Computed values

| formula | symmetry | case | observed | method | remark | result |
|---|---|---|---|---|---|---|
| Si7C | C2/m | - | - | optB88-vdW | - | density of states within about 0.4 eV of the Fermi level 0.082 states/eV per atom |
| B2NP | P3m1 | neutral vacant B site (3-fold site), supercell of 36 atoms | - | rSCAN | - | calculated gap between filled and empty levels 0.000 eV |
| ZrTa6C7 | C2/m | - | - | PBEsol | - | density of states within about 0.4 eV of the Fermi level 0.302 states/eV per atom |
| ordered InP0.8As0.2 | R3m | - | - | PBE | - | bulk modulus 57 GPa |
| karelianite (V2O3) | - | (0001) facet, thickness t = 9.5 Å | - | PBEsol | doubtful | largest spin moment on one atom 1.210 μB |
| ordered Sn0.5Ge0.5Si4C | Cm | - | - | PET-OMat-S (machine-learned potential) | - | volume 17.7 Å³/atom |
| Ga2AlNP2 | P3m1 | (11-20) facet, thickness t = 3.6 Å | - | PBEsol | - | ionization energy 5.81 eV |
| 2H-CrSe2 | - | neutral vacant Se site, +1% biaxial strain in the (0001) plane, 24-atom supercell | - | r2SCAN | - | net spin moment of the cell 18 μB; largest spin moment on one atom 2.928 μB |
| NbMn | R-3m | (10-10) facet, thickness t = 3.4 Å | - | PBE | doubtful | calculated band gap 0.00 eV |
| BiSbSeTe2 | R3m | - | - | PBE+D3(BJ) | doubtful: the gap is so narrow that the bands may be inverted | hole mass (harmonic mean over directions) 0.072 m_e |
| Sb4Se3Te3 | C2/m | (010) surface, 8.3 Å film | - | LDA | - | ionization energy 4.90 eV |
| Mg3Pt2Al | Fd-3m | Fe substitutional on Pt, 1 in every 8 substituted | - | PBEsol | - | lattice constant a 11.76 Å; mean distance from the doped site to its 12 nearest neighbours 2.761 Å; change in volume per atom -0.556 % |
| La2SbBi | R-3m | (11-20) facet, thickness t = 9.2 Å | - | PBEsol | - | surface energy 0.99 J/m2 |
| rutile GeO2 | - | - | formation enthalpy -580 kJ/mol (α, tetragonal) | PBEsol+D3(BJ) | doubtful: it includes the strain energy of another functional's geometry | formation energy -1.84 eV/atom |
| ordered Hg0.5Zn0.5S | P3m1 | (11-20) facet, thickness t = 5.9 Å | - | PBE | - | ionization energy 5.97 eV |
| C15 HfZn2 | Fd-3m | neutral vacant Hf site, supercell of 24 atoms | - | r2SCAN | - | mean outward shift of the defect site's first shell of neighbours -0.021 Å; largest shift of a host atom 0.199 Å |
| ordered Cd0.75Zn0.25Te | Cm | (010) facet, thickness t = 6.8 Å | - | r2SCAN | - | ionization energy 5.66 eV |
| Au5CuSn6 | P-3m1 | neutral vacant Au site (site 2 of 3), supercell of 36 atoms | - | PBEsol | - | mean outward shift of the defect site's first shell of neighbours -0.122 Å; largest shift of a host atom 0.134 Å |
| TiRuNiAl | P4mm | (110) facet, thickness t = 4.3 Å | - | r2SCAN | doubtful: it includes the strain energy of another functional's geometry | surface energy 2.08 J/m2 |
| ilmenite NaSbO3 | - | - | volume 12.92 Å³/atom (diffraction) | r2SCAN | - | volume 12.9 Å³/atom |
| In2GaN3 | P3m1 | (11-20) surface, 3.4 Å film | - | PBE+D3(BJ) | - | calculated smallest direct gap 1.523 eV |
| ZrSnSe4 | P-3m1 | In substituting for Zr, 25% In | - | PBE+D3(BJ) | - | lattice constant a 3.809 Å; lattice constant c 11.89 Å; mean distance from the doped site to its 6 nearest neighbours 2.768 Å; change in volume per atom -0.487 % |
| ordered Sn0.5Si4.5C | Cm | - | - | PBEsol | - | formation energy 0.35 eV/atom |
| Ba3CdGe4Si | Cm | - | - | BLYP | - | calculated band gap 0.00 eV |